{"compound": "MoRu₂Ni₂", "space_group": "I4mm", "method": "WC", "density of states N(E) averaged over approximately EF ± 0.2 eV [states/eV per atom]": 1.181}
{"compound": "MgTiIrPt", "space_group": "I-4m2", "method": "r2SCAN", "density of states N(E) averaged over approximately EF ± 0.2 eV [states/eV per atom]": 0.275, "average vF [10⁵ m/s]": 6.641, "free-carrier plasma energy averaged over all directions [eV]": 4.715, "Drude plasma frequency for light polarized in the basal plane [eV]": 1.497, "unscreened plasma frequency along c [eV]": 7.888, "direction-averaged ρλ [10⁻¹⁶ Ω m²]": 15.47}
{"compound": "Ta", "space_group": "Im3̄m", "system": "+6.75% shear strain between [110] and [001]", "expt.": "unstrained Ta (Im-3m): plasma energy 7.2 eV (295 K, Drude fit)", "method": "LAK", "density of states N(E) averaged over approximately EF ± 0.2 eV [states/eV per atom]": 1.329, "average vF [10⁵ m/s]": 5.542, "free-carrier plasma energy averaged over all directions [eV]": 8.108, "direction-averaged ρλ [10⁻¹⁶ Ω m²]": 4.711, "total energy per atom referenced to zero strain [meV/atom]": 22.70, "τ [GPa]": 5.159}
{"compound": "NbCrCo", "space_group": "Imma", "method": "PBEsol", "density of states N(E) averaged over approximately EF ± 0.2 eV [states/eV per atom]": 1.365}
{"compound": "ordered Nb₂.₅Ta₀.₅Ir", "space_group": "P4̄m2", "method": "LDA", "density of states N(E) averaged over approximately EF ± 0.2 eV [states/eV per atom]": 0.651}
{"compound": "TaRh₂Zn", "space_group": "P4/mmm", "method": "HISS", "density of states N(E) averaged over approximately EF ± 0.2 eV [states/eV per atom]": 0.491, "average vF [10⁵ m/s]": 5.235}
{"compound": "PdAuAgIn", "space_group": "I-4m2", "system": "-2.4% biaxial strain in the (100) plane", "method": "HISS", "density of states N(E) averaged over approximately EF ± 0.2 eV [states/eV per atom]": 0.267, "average vF [10⁵ m/s]": 13.50, "total energy per atom referenced to zero strain [meV/atom]": 7.155, "half-trace of the in-plane stress tensor (compression negative) [GPa]": -3.334}
{"compound": "MgZnSn", "space_group": "F-43m", "method": "HSE06", "density of states N(E) averaged over approximately EF ± 0.2 eV [states/eV per atom]": 0.192, "average vF [10⁵ m/s]": 9.593}